DFT results

[r2SCAN+D3(BJ)-ATM] La2OTe2 (space group Ibam, No. 72): mean atomic volume = 28.1 Å3/atom
[HSE06] TaMo3 (space group Immm, No. 71): mean atomic volume = 15.9 Å3/atom
[PBEsol] LuAl2Si2 (space group P-3m1), +1.6% biaxial strain in the (0001) plane: mean atomic volume = 19.2 Å3/atom
[LDA] Sr2YBiO6 (space group C2/m, No. 12): mean atomic volume = 14.5 Å3/atom
[HSE06+D3] TiAs2O6F2 (space group P-3, No. 147): mean atomic volume = 14.3 Å3/atom
[PBEsol] Ba4N2Se (space group Cmcm): mean atomic volume = 27.5 Å3/atom
[HSE06] RbZnAuS2 (space group Cmme, No. 67): mean atomic volume = 26.0 Å3/atom
[r²SCAN] In5Ga2P3Bi4 (space group R3m, No. 160): mean atomic volume = 31.1 Å3/atom
[BEEF-vdW] α-GeSe, -1.5% biaxial strain in the (001) plane: mean atomic volume = 25.9 Å3/atom; vs measured: unstrained GeSe (Pnma): volume = 22.91 Å³/atom (diffraction)
[PET-OMat-S (machine-learned potential)] YCuOS (space group P4/nmm, No. 129): mean atomic volume = 15.3 Å3/atom
[LDA] RuPdGe2 (space group P4/mmm): mean atomic volume = 14.1 Å3/atom
[r²SCAN] In2Pb (space group C2/m, No. 12): mean atomic volume = 28.1 Å3/atom
[rev-vdW-DF2] RbK2NaBr4 (space group P2/m, No. 10): mean atomic volume = 35.4 Å3/atom
[MACE-MPA-0 (machine-learned potential)] AlMoSiN (space group P63mc): mean atomic volume = 12.0 Å3/atom
[PET-OMat-S (machine-learned potential)] NbPt3 (space group I4/mmm, No. 139): mean atomic volume = 16.0 Å3/atom; vs measured: NbPt3 (P21/m): volume = 15.35 Å³/atom (diffraction)
[r²SCAN] Ca3CdO4 (space group Pmmm): mean atomic volume = 13.5 Å3/atom
[optPBE-vdW] NbMnFeSn (space group F-43m, No. 216): mean atomic volume = 14.6 Å3/atom
[LDA] ZnTe (space group P6422, No. 181), +1.2% biaxial strain in the (11-20) plane: mean atomic volume = 24.6 Å3/atom; vs measured: unstrained ZnTe (F-43m): volume = 28.22 Å³/atom (diffraction)
[r2SCAN-L] CrB (space group Cmcm, No. 63): mean atomic volume = 8.3 Å3/atom; vs measured: volume = 8.55 Å³/atom (diffraction)
[r²SCAN] SnSi4Ge3C2 (space group Imm2, No. 44): mean atomic volume = 17.3 Å3/atom
[SevenNet-l3i5 (machine-learned potential)] LaPtGe2Si (space group I4mm, No. 107): mean atomic volume = 19.9 Å3/atom
[HSE06] PdAgO2 (space group R-3m, No. 166): mean atomic volume = 13.5 Å3/atom
[r²SCAN] Ni2AlSi2 (space group P-3m1): mean atomic volume = 12.5 Å3/atom
[r²SCAN] MnVF6 (space group R-3): mean atomic volume = 12.5 Å3/atom